DFT results

As measured, unstrained YCuO2 (phase not stated) has an optical gap of 3.5 eV. Within MS-B86bl, 2H-YCuO₂ (P6₃/mmc, no. 194) (uniaxially strained by +1.6% along [0001]) is found to have a computed band gap of 2.66 eV. LiBeP (P4/nmm) (-0.75% uniaxial strain along [001]) was studied in HSE06@PBE, where its computed band gap equals 1.81 eV. In experiments on RuGe (P213), the band gap is 0.15 eV (B20 cubic, ceramic, electrical resistivity). B20 RuGe was studied in HSE, where its computed band gap equals 0.62 eV. Within PBEsol+DMFT, CrFePt₂ (I4̄m2, no. 119) is found to have a computed band gap of 0.00 eV. Experimentally, N2 (Pa-3) has an optical gap of 8.5 eV (film, 6 K, VUV absorption). alpha-nitrogen (N) (under 1 GPa pressure) was studied in vdW-DF3-opt1, where its computed band gap equals 6.83 eV. Within HSE, YBiO₂S (P3m1, no. 156) is found to have a computed band gap of 3.33 eV. MgAuZn₂Se₄ (I4̄2m, no. 121) (+2.4% (001) biaxial strain, out-of-plane dimension fixed) was studied in r²SCAN+SOC, where its computed band gap equals 0.00 eV. Within r²SCAN+SOC, Cu₂HgPbS₄ (I4̄2m, no. 121) (under 1 GPa pressure) is found to have a computed band gap of 0.00 eV. Within r²SCAN, BiMoN₃ (Cmcm, no. 63) ((001) biaxial strain, ε = -1%) is found to have a computed band gap of 0.43 eV. ordered CdS₀.₂Te₀.₂Se₀.₆ (P1, no. 1) was studied in BEEF-vdW, where its computed band gap equals 0.55 eV. ZrGeO₄ (Pmn2₁, no. 31) was studied in HISS+SOC, where its computed band gap equals 4.78 eV. When ZrO2 (phase not stated) is measured, the band gap is 5.8 eV (gate oxide). Within WC, anatase-type ZrO2 (I41/amd) (at 4 GPa) is found to have a computed band gap of 3.92 eV.